Calculations on the tungsten nickel silicide WNi2Si3 (Pmc21, orthorhombic) ((100) plane strained biaxially by -0.75%) with PBEsol yield an average volume per atom of 12.6 Å3/atom.
Calculations on Ca2H3Br (P-3m1) (+0.8% uniaxial strain along [0001]) with r2SCAN yield an average volume per atom of 15.1 Å3/atom.
Calculations on Si (silicon) (Ia-3, cubic) with r2SCAN+rVV10 yield an average volume per atom of 18.2 Å3/atom. Experimentally, it has a volume of 18.26 Å³/atom (diffraction).
Calculations on Mn (manganese) (P63/mmc, hexagonal) (P = 10 GPa, initial space group P63/mmc) with LDA yield an average volume per atom of 9.8 Å3/atom. In experiments on Mn (I-43m) at ambient pressure, the volume is 12.21 Å³/atom (298 K, diffraction).
Calculations on the hafnium zirconium tin selenide Hf2ZrSn2Se10 (P-3m1, trigonal) with PET-MAD-S 1.6+D3(BJ) (machine-learned potential) yield an average volume per atom of 25.7 Å3/atom.
With SG4, we obtain for the Y-Ni-Ga compound Y2NiGa (P4/mmm, tetragonal) an average volume per atom of 20.4 Å3/atom.
With SevenNet-l3i5 (machine-learned potential), we obtain for the Mn-Pt-Cu-Au compound Mn4Pt2CuAu (C222, orthorhombic) an average volume per atom of 14.5 Å3/atom.
Calculations on BaCa2Zn2CdSn (R3m, rhombohedral) with HSE06 yield an average volume per atom of 30.1 Å3/atom.